Calculated properties

compound  symmetry  functional  V/N [Å³ per atom]  measured
AuPtSr$_{4}$  P4/mmm  r2SCAN meta-GGA  35.0  -
In3NbO4  Imm2  r2SCAN meta-GGA  18.9  -
Sm$_{2}$O$_{2}$S  P$\bar{3}$m1  DFT (PBEsol)  16.9  volume = 17.56 Å³/atom (diffraction)
Fe3ZnC  Pm-3m  PET-OMat-S (machine-learned potential)  10.6  -
Si3P4  P31c  DFT (PBEsol)  19.9  -
SnCsP  R3m  r2SCAN meta-GGA  33.8  -
SnCuScMg  F$\bar{4}$3m  SOGGA11  20.6  -
W$_{3}$Ti$_{2}$TaC$_{3}$  P3m1  PET-OMat-S (machine-learned potential)  12.9  -
AlSr$_{3}$PO$_{3}$  P6$_{3}$/mmc  r2SCAN meta-GGA  21.6  -
ZnCa$_{3}$O$_{4}$  Cmmm  rigid-ion Morse (force field)  12.6  -
TiNbSi$_{4}$  C2/m  HSE06 hybrid DFT  14.2  -
InSnBi  F-43m  DFT (PBEsol)  31.4  -